compound; symmetry; system; functional; remark; result; experiment
CsNaC2; Pbcm; neutral missing C atom (V_C) (5-fold site), supercell of 32 atoms; PBEsol; doubtful: a label or description may not fit the structure that was computed; total spin moment per cell 2 Bohr magnetons; -
YPd2Au8; -; (100)-oriented film, slab thickness of about 7 Å, indexed in the ordered cell, Au atoms nearest the surface replaced with Cu; HISS; doubtful; WF 4.68 eV; -
TiVRh2; P4/mmm; -; LDA (VWN); -; near-Fermi-level density of states (DOS, window half-width ≈ 0.4 eV) 1.290 states/eV per atom; -
Pt5Al; Cmmm; (010) surface, 5.8 Å film; BEEF-vdW; -; surface energy 1.62 J/m^2; -
BaCaZnIn; F-43m; neutral missing Zn atom (V_Zn), supercell of 32 atoms; PBEsol; -; near-Fermi-level density of states (DOS, window half-width ≈ 0.4 eV) 0.744 states/eV per atom; -
WCr; -; (001)-oriented film, thickness of about 12 Å, with substitution of the outermost W by Ta; HSE06; -; near-Fermi-level density of states (DOS, window half-width ≈ 0.2 eV) 0.663 states/eV per atom; -
CrMo2Co5; Cmmm; -; r2SCAN; doubtful; "near-Fermi-level density of states (DOS, window half-width ≈ 0.4 eV) 0.763 states/eV per atom; electron spin polarization in an energy window around EF -0.95 %; VRH shear modulus G 109.0 GPa; Young's modulus (Voigt–Reuss–Hill average) 268.6 GPa; maximum site-projected spin moment 1.700 Bohr magnetons; Poisson's ratio νH in the Hill approximation 0.232"; -
MnZn12; Im-3; -; MACE-MPA-0 (machine-learned potential); -; atomic volume 15.4 Å³ per atom; -
Ba2InO3F; P4/nmm; (100) slab, 10.4 Å thick film; optPBE-vdW; -; calculated bandgap 1.53 eV; bulk Ba2InO3F (P4/nmm): band gap 4.28 eV (powder, diffuse reflectance)
MnTi2O4; I41/amd; neutral H interstitial defect (H_i), supercell size: 28 atoms, reference: pure elements; AM05; doubtful: it includes the strain energy of another functional's geometry; formation energy 1.00 eV; -
Ag3Cu2; R-3m; Pt at the Ag position (Pt_Ag) (next to 12 Ag), site fraction 1/21; PBEsol; -; near-Fermi-level density of states (DOS, window half-width ≈ 0.4 eV) 0.284 states/eV per atom; -
bcc elemental iron; Im-3m; -; PBEsol+DMFT; -; calculated bandgap 0.00 eV; band gap 0 eV (a metal, no gap)
Ti3Ir2NiInAl2; Amm2; neutral Al-on-Ir antisite, 27-atom cell; r2SCAN; -; near-Fermi-level density of states (DOS, window half-width ≈ 0.4 eV) 0.428 states/eV per atom; -
Sn4GeSe5; I4; -; PBEsol; -; "a 9.304 Å; c lattice constant 5.915 Å; density 6.112 g/cc; average nearest-neighbour interatomic distance 2.816 Å; shortest interatomic distance 2.623 Å"; -
Ag2GaAl4; R-3m; (11-20) surface, 4.5 Å film; SevenNet-0 (machine-learned potential); -; surface energy 0.77 J/m^2; -
Zr4TiIn3; I4/mmm; (100) surface, 8.7 Å film; HSE03; -; WF 3.80 eV; -
Sr2MoWO6; C2/m; -; PET-OMat-S (machine-learned potential); -; bulk modulus 151 GPa; -
MgTa3Fe8; Cm; neutral missing Fe atom (V_Fe) (site 2 of 4), supercell of 36 atoms; r2SCAN; -; "near-Fermi-level density of states (DOS, window half-width ≈ 0.4 eV) 0.666 states/eV per atom; electron spin polarization in an energy window around EF 0.02 %; total spin moment per cell 41.76 Bohr magnetons; maximum site-projected spin moment 2.412 Bohr magnetons"; -
Rh2NiGa3; P4/mmm; (101) surface, 11.3 Å film; HSE06; -; WF 3.93 eV; -
Nb3Pd2; I4/mmm; (101) slab, 8.3 Å thick film; HISS; -; WF 4.18 eV; -
AgInSTe; Cc; (010) surface, 4.3 Å film; LDA; -; CBM depth below vacuum 4.01 eV; -
V2TaNbO8; Immm; -; PBEsol; without LO-TO splitting; highest Γ-point phonon frequency 701 1/cm; -
Zr3Ta2AlC2; P3m1; (11-20) slab, 7.9 Å thick film; r2SCAN; -; near-Fermi-level density of states (DOS, window half-width ≈ 0.2 eV) 0.659 states/eV per atom; -
Sr2CuP2O8; C2/m; neutral missing P atom (V_P), supercell of 26 atoms; r2SCAN+D3(BJ); not the ground state; "total spin moment per cell 3 Bohr magnetons; maximum site-projected spin moment 0.918 Bohr magnetons"; -